compound	space group	case	functional	remark	result	observed
MgZnO2	Cmmm	(010) surface, 3.9 Å film	rigid-ion Morse (force field)	-	surface energy 3.0 J m-2	-
ZnPTe3	C2/m	-	PET-OMat-S+D3(BJ) (machine-learned potential)	-	heat of formation 0.0 eV/atom	-
A-type La₂O₃(0001) surface	-	t_film = 6.0 Å	HSE06@PBE	-	calculated min. direct gap 5.516 eV	La2O3 (C-form, Ia-3): optical gap = 5.6 eV (film, onset of strong absorption, UV absorption edge)
Ga₂NAs(112̄0) surface	R3m, no. 160	t_film = 7.1 Å	DFT (LDA)	-	electron affinity χ 4.5 eV	-
ThAgPO	P4/nmm	(100) surface, 4.0 Å film	DFT-r2SCAN	-	surface energy 1.2 J m-2	-
LiSrSb(010) surface	Pnma, no. 62	t_film = 7.1 Å	DFT-PBEsol	-	ionisation energy 3.3 eV	-
alpha2-Ti₃Al	-	Fe replacing Al (FeAl), 1 in every 6 substituted	DFT-PBEsol	doubtful: the moment doesn't fit the electron count, so bands are partly filled on this k-mesh	total spin moment ms of the cell 3.382 μ_B; largest local spin magnetic moment μ_spin 2.231 μ_B	-
Mo(110) surface	-	t_film = 20.1 Å	DFT-PBE	-	D(E) averaged from about 0.2 eV below to about 0.2 eV above EF 0.779 states/eV per atom	-
stishovite (SiO₂)	-	(100) surface plane, t_film = 8.5 Å	DFT (LDA)	-	ionisation energy 9.1 eV	SiO2 (amorphous): ionisation energy = 9.4 eV
Al₄P₃Sb	P1, no. 1	Ge replacing P (GeP) (site 2 of 3), 1 in every 12 substituted	SevenNet-0 (machine-learned potential)	-	substitution energy E_sub 1.3 eV	-
In₃AlP₄(112̄0) surface	P3m1, no. 156	t_film = 4.1 Å	PET-MAD-S 1.6 (machine-learned potential)	-	surface energy 0.6 J m-2	-
TaWSi₄(010) surface	Cmmm, no. 65	t_film = 16.0 Å	DFT-PBEsol	-	WF 4.3 eV	-
NbWMo2S8	P3m1	neutral S vacancy (site 6 of 8), 36-atom cell	GFN1-xTB (tight binding)	-	D(E) averaged from about 0.4 eV below to about 0.4 eV above EF 0.309 states/eV per atom	-
O3-type NaCrS₂(112̄0) surface	-	t_film = 5.3 Å	DFT-PBEsol	-	largest local spin magnetic moment μ_spin 2.632 μ_B	-
Ge₄Si(100) surface	C2/m, no. 12	H-terminated 5.8 Å slab	DFT-PBE	-	ionisation energy 5.0 eV	-
Cd₅HgS₆	P3m1, no. 156	neutral vacancy on the Cd sublattice (VCd) (site 3 of 5), 36-atom supercell	DFT-r2SCAN	-	mean radial displacement of the defect's first coordination shell (positive outward) -0.110 Å; displacement d_max of the most displaced host atom 0.177 Å	-
3R-MoS2	R3m	sheet, 1 layer	DFT-HSE06	-	ionisation energy 6.4 eV	MoS2 (2H monolayer, P63/mmc): ionisation energy = 6.02 eV (monolayer, UPS)
B2 CoFe	Pm3̄m, no. 221	-	WC	-	largest local spin magnetic moment μ_spin 2.602 μ_B	ordered moment = 2.9 μB (for Fe, ordered alloy, neutron diffraction and magnetometer)
Cu	Fm-3m	(110) surface, 3.8 Å film	EAM (force field)	-	surface energy 1.5 J m-2	Cu (Fm-3m): mean surface energy = 1.65 J/m²
ZrTiO₄(100) surface	Pmn2₁, no. 31	t_film = 5.8 Å	DFT-PBEsol	-	ionisation energy 7.5 eV	-
TaNbO₅	C2/m, no. 12	-	DFT-PBEsol	-	calculated widest band gap in the vicinity of the Fermi level 1.651 eV; calculated energy gap between occupied and unoccupied states 1.651 eV	-
TaSiAs	P4/nmm	-	DFT-PBE	-	calculated energy band gap 0.0 eV	-
MoW3S8	Imm2	Re substituting for W (site 1 of 2), 1 in 6	PBE+D3(BJ)	-	calculated widest band gap in the vicinity of the Fermi level 0.469 eV; calculated energy gap between occupied and unoccupied states 0.000 eV	Mo0.25W0.75S2 (alloy, P63/mmc): optical gap = 1.9 eV (1 layer, reflectance contrast at room temperature)
CoPdNi(112̄0) surface	P3m1, no. 156	t_film = 3.9 Å	DFT-PBEsol	-	total magnetic moment per atom 1.0 μB/atom	-